Calculated properties

We ran DFT-PBE on ordered In0.5Ga1.5O3 in R3 (+2.4% [0001] uniaxial strain) and found that its energy relative to the unstrained structure is 4.327 meV per atom and its uniaxial stress (tension positive) is 5.402 GPa.
We ran optB86b-vdW on La2ScAlO6 in P4/mmm and found that its harmonic mean of the directional hole effective masses is 0.760 m0.
We ran PBE+D3(BJ) on ordered In0.75Ga0.25Te0.25Se0.75 in Cm and found that its calculated band gap is 0.31 eV.
When In2PN in P-4m2 is calculated with DFT-PBE, the arithmetic mean of the Voigt and Reuss shear moduli is 35.67 GPa, the Young's modulus E in the Hill approximation is 93.40 GPa, the c11 is 141.8 GPa, the c12 is 39.84 GPa, the c13 is 65.29 GPa and the c33 is 109.7 GPa.
When lanthanum yttrium sulfide (LaYS3) in P3m1 (+3.6% [0001] uniaxial strain) is calculated with GW (G0W0@PBE), the calculated Eg (direct) is 3.354 eV. In experiments on unstrained LaYS3 (P21/m), the band gap is 2.0 eV (at an unstated temperature).
We ran MACE-MPA-0 (machine-learned potential) on indium scandium oxide (InSc3O6) in R-3 and found that its V/N is 12.3 A^3/atom.
We ran rSCAN on ordered In0.75Al0.25Sb0.5As0.5 in C2 (remark: doubtful: it includes the strain energy of another functional's geometry) and found that its formation energy from the elements is -0.34 eV/atom.
We ran DFT-PBEsol on Heusler MnCo2Sb in Fm-3m and found that its highest spin moment of any atom is 3.410 μB, its Poisson's ratio (Voigt–Reuss–Hill average) is 0.315, its isotropic aggregate VP is 5.465 km/s, its aggregate shear-wave velocity VS is 2.843 km/s and its Debye temperature ΘD from the average sound velocity is 402.4 K.
When β-tin Si (+1.5% [110] uniaxial strain) is calculated with MACE-MPA-0 (machine-learned potential), the energy relative to the unstrained structure is 1.478 meV per atom and the uniaxial stress (tension positive) is 2.023 GPa.
We ran DFT-PBE on yttrium scandium nitride (YScN2) in P4/mmm and found that its compression modulus is 174 GPa.
When ordered Sn0.5Ge0.5N in Ima2 (ε_biax = -1.5% in the (010) plane) is calculated with DFT-PBEsol, the harmonic mean of the directional hole effective masses is 0.601 m0.
When ordered WTaSi1.5Ge0.5 in Pmm2 is calculated with DFT-PBEsol, the D(E) averaged from about 0.2 eV below to about 0.2 eV above EF is 0.530 states/eV per atom.
We ran DFT-PBE on copper zinc scandium selenide (CuZn2ScSe4) in I-42m and found that its a-axis lattice constant is 5.720 angstrom, its c lattice constant is 11.78 angstrom, its density is 4.782 g/cm³, its average distance from each atom to its closest neighbor is 2.475 angstrom, its distance from zinc to the closest atom in its first coordination shell is 2.488 angstrom and its largest Zn–ligand distance in the first coordination shell is 2.488 angstrom.
When cadmium magnesium zinc oxide (Cd3MgZn2O6) in P31m (+1% strain along [11-20], no Poisson relaxation) is calculated with DFT-r2SCAN, the energy relative to the unstrained structure is 0.636 meV per atom and the uniaxial stress (tension positive) is 1.449 GPa.
We ran DFT-PBEsol on lithium calcium nitride (LiCaN) in Pnma (ε_biax = +2% in the (001) plane) and found that its static k value is 13.4.
We ran SevenNet-0 (machine-learned potential) on copper bismuth fluoride (CuBiF4) in R-3m (remark: without LO-TO splitting) and found that its maximum zone-center phonon frequency (no LO-TO splitting) is 382 cm^-1.